## CuZnO2 (P-4m2)
r2SCAN meta-GGA results
largest atomic moment: 0.64 μB
magnetisation: 0.26 T
lead of parallel spins over the best other order: 146 meV per magnetic atom

## Mn<sub>2</sub>OSe (I-42d)
r2SCAN+rVV10 results
largest atomic moment: 3.78 μB
magnetisation: 0.00 T
lead of parallel spins over the best other order: -250 meV per magnetic atom

## sodium vanadium fluoride (NaV<sub>2</sub>F<sub>7</sub>) (Imma)
r2SCAN+U+rVV10 results
largest atomic moment: 1.55 μB
magnetisation: 0.33 T
lead of parallel spins over the best other order: 1 meV per magnetic atom

## manganese cobalt aluminum carbide (Mn<sub>3</sub>Co<sub>4</sub>AlC) (Pmmm)
r2SCAN meta-GGA results
largest atomic moment: 3.04 μB
magnetisation: 1.55 T
size of the spin polarisation at Fermi level: 14 %
lead of parallel spins over the best other order: 64 meV per magnetic atom

## CrRb<sub>2</sub>Br<sub>2</sub>Cl<sub>2</sub> (Cmce)
r2SCAN+U results
remark: the magnetic order is undecided
largest atomic moment: 3.48 μB
magnetisation: 0.21 T
lead of parallel spins over the best other order: 0.0 meV per magnetic atom

## lead europium chloride (PbEuCl<sub>4</sub>) (P4/mmm)
r2SCAN meta-GGA results
largest atomic moment: 6.90 μB
magnetisation: 0.48 T
lead of parallel spins over the best other order: 0.0 meV per magnetic atom

## double perovskite CoSr<sub>2</sub>TeO<sub>6</sub>
r2SCAN+rVV10 results
largest atomic moment: 2.53 μB
magnetisation: 0.00 T
lead of parallel spins over the best other order: -21 meV per magnetic atom
measured: ordered moment = 2.15 μB (for Co, 2.9 K, neutron powder diffraction)

## MnPdC<sub>2</sub>N<sub>2</sub> (R-3m)
r2SCAN meta-GGA results
largest atomic moment: 4.05 μB
magnetisation: 0.00 T
size of the spin polarisation at Fermi level: 0.0 %
lead of parallel spins over the best other order: -57 meV per magnetic atom